Simulation summary

Tl2PbICl3 in Cm was studied in SevenNet-0 (machine-learned potential), where its volume per atom equals 39.9 Å³ per atom.

Al2CuRh in P4/mmm was studied in MACE-MPA-0 (machine-learned potential), where its volume per atom equals 13.3 Å³ per atom.

FeB-type titanium monosilicide in Pnma was studied in LAK, where its volume per atom equals 15.0 Å³ per atom.

In2NiPd in P4/mmm was studied in vdW-DF2, where its volume per atom equals 19.0 Å³ per atom.

Within rev-vdW-DF2, Ge2SSe2Te in P3m1 is found to have a volume per atom of 24.1 Å³ per atom.

Within DFT-HSE06, AgTi in Pm-3m is found to have a volume per atom of 17.7 Å³ per atom. Measurements on AgTi (P4/mmm) find a volume of 17.17 Å³/atom (diffraction).

RbCl3 in R-3m was studied in DFT-r2SCAN, where its volume per atom equals 43.8 Å³ per atom.

TeS2 in R-3m was studied in HSE06+D3, where its volume per atom equals 25.3 Å³ per atom.

Within PET-OMat-S (machine-learned potential), HfO4Sn in Cmmm (1 + 1 superlattice) is found to have a volume per atom of 12.7 Å³ per atom.

Within PET-OMAD-S (machine-learned potential), LaInGaSn in Pmmm is found to have a volume per atom of 24.4 Å³ per atom.

MoNb3Ru4 in P4/mmm was studied in DFT-PBEsol, where its volume per atom equals 15.3 Å³ per atom.

NbRu3 in Pmm2 was studied in DFT-r2SCAN, where its volume per atom equals 14.5 Å³ per atom.

Within DFT-HSE06, η-Hf3N2 in R-3m (at 4.5 GPa) is found to have a volume per atom of 13.6 Å³ per atom.

ordered Ga0.6Al0.4P0.4Sb0.6 in R3m was studied in DFT-r2SCAN, where its volume per atom equals 25.3 Å³ per atom.

LiAlGe in F-43m was studied in DFT (LDA), where its volume per atom equals 17.2 Å³ per atom. When it is measured, the volume is 17.81 Å³/atom (293 K, diffraction).

Os2SnTi in Fm-3m was studied in HSEsol, where its volume per atom equals 15.1 Å³ per atom.

Within DFT-HSE06, Zr2Ti2SiGe in Imma is found to have a volume per atom of 17.7 Å³ per atom.

TiSnSe4 in P-3m1 was studied in rev-vdW-DF2, where its volume per atom equals 24.6 Å³ per atom.

Within SevenNet-0 (machine-learned potential), ordered ZnAl1.5In0.5O4 in R-3m is found to have a volume per atom of 10.6 Å³ per atom.

Ti2PtAl5 in Cmmm was studied in PET-MAD-S 1.6 (machine-learned potential), where its volume per atom equals 15.1 Å³ per atom.

ordered In0.25Ga0.75As0.5Sb0.5 in R3m (-1.5% biaxial strain in the (11-20) plane) was studied in PET-OMat-S (machine-learned potential), where its volume per atom equals 27.9 Å³ per atom.

Within DFT-HSE06, ordered Mg0.6Zn0.4S0.6Se0.4 in Cm is found to have a volume per atom of 22.9 Å³ per atom.

Within SevenNet-0 (machine-learned potential), Al4Co in I4/m is found to have a volume per atom of 14.1 Å³ per atom.

Within SevenNet-l3i5+D3(BJ) (machine-learned potential), ordered GeS0.5Se1.5 in Cm (remark: doubtful: it relaxed to a cell whose proportions differ from the given one's by over 8%) is found to have a volume per atom of 26.6 Å³ per atom.